Task: estimate the r2SCAN+rVV10 result for SnTaSSe3 in P3m1, no. 156.
Answer: cell volume per atom 24 Å³ per atom

Q: What does HSE06 give for CaAl2S4 in I422?
A: The calculated minimum vertical band gap is 4.830 eV.
Measurements on CaAl2S4 (Fddd) find an optical gap of 4.83 eV (at 13 K, by optical absorption, on a single crystal).

Q: What does r²SCAN give for GaAuNa2F6 in C2/m, no. 12 (+1% biaxial strain in the (100) plane)?
A: The calculated minimum vertical band gap is 3.589 eV.

Q: What does PBEsol give for MnFe5In4 in P4/mmm?
A: The magnetic moment per atom is 1.2 μ_B/atom.

Task: estimate the r2SCAN+D3(BJ) result for V2PtSe6 in C2/m, no. 12 (spins alternating (010) planes).
Answer: mass density 6.922 g/cm³ and mean NN distance 2.488 Å

Task: estimate the HSE06 result for Ga3HgIr4 in P4/mmm, no. 123.
Answer: density of states within about 0.2 eV of the Fermi energy 0.239 states/eV per atom

Task: estimate the PBEsol+D3(BJ) result for Bi2CdS4 in R-3m, no. 166 (-1.5% uniaxial strain along [1-100]).
Answer: hole conductivity effective mass (directional harmonic mean) 0.348 m0, E_strained − E_unstrained 1.230 meV atom⁻¹ and σ (uniaxial, tension positive) -1.145 GPa

Q: What does vdW-DF3-opt1 give for C3H12GaN in R3m, no. 160?
A: The effective mass of electrons is 2.02 m0.

Task: estimate the r²SCAN result for M'-type TaLuO4.
Answer: cell volume per atom 12 Å³ per atom
Measurements on TaLuO4 (P2/c) find a volume of 11.92 Å³/atom (diffraction).

Task: estimate the Stillinger-Weber (force field) result for Zn3Hg2Se5 in R3m, no. 160 (remark: without LO-TO splitting).
Answer: highest optical phonon frequency at Γ 326 cm⁻¹

Q: What does HSE06 give for Pb2Ba7Li2P12O40 in P-1, no. 2?
A: The calculated minimum vertical band gap is 6.103 eV.

Q: What does PBEsol give for Al2Mn in P4/mmm, no. 123?
A: The E_f is -0.2 eV/atom.

Q: What does MACE-MPA-0 (machine-learned potential) give for AlRuO4 in P21/c, no. 14?
A: The G_Hill is 80.47 GPa, the Hill-averaged Young's modulus is 209.4 GPa, the VRH Poisson's ratio is 0.301, the longitudinal acoustic velocity (polycrystalline average) is 7.330 km/s, the transverse elastic wave velocity in the polycrystal is 3.909 km/s and the Debye temperature from elastic constants is 601.6 K.

Q: What does HSE12s give for wilkmanite (Ni3Se4)?
A: The density of states within about 0.2 eV of the Fermi energy is 0.334 states/eV per atom.

Task: estimate the HSE06 result for Zn2Pu in P6/mmm, no. 191.
Answer: magnetic moment per atom 1.9 μ_B/atom

Task: estimate the TM result for CrAs2Se6 in R3 (remark: doubtful: the average over energy may be far from the value at the Fermi level itself, and can even change the other way).
Answer: spin polarisation near the Fermi level 63.10 %